First-principles data

1. HgTe (space group F-43m): GGA-PBEsol average volume per atom 34.6 Å³ per atom [measured: volume 33.50 Å³/atom (diffraction)]
2. Ga2AlP3 (space group P3m1): PW91 average volume per atom 21.1 Å³ per atom
3. GeSi5N8 (space group Pm, no. 6), -3.6% biaxial strain in the (001) plane: GGA-PBE average volume per atom 10.4 Å³ per atom
4. B1 SiC: r²SCAN average volume per atom 8.2 Å³ per atom [measured: SiC (51-layer polytype, R3m): volume 10.34 Å³/atom (diffraction)]
5. TiVI6 (space group P-31m), +1% uniaxial strain along [0001]: PBE+D3(BJ) average volume per atom 34.2 Å³ per atom
6. AgW6 (space group Fmmm, no. 69), +1.6% biaxial strain in the (100) plane: EAM (force field) average volume per atom 16.6 Å³ per atom
7. HfSi2CGe2 (space group P3m1): GGA-PBE average volume per atom 16.7 Å³ per atom
8. NbVHfN3 (space group Imm2, no. 44): GGA-PBEsol average volume per atom 10.3 Å³ per atom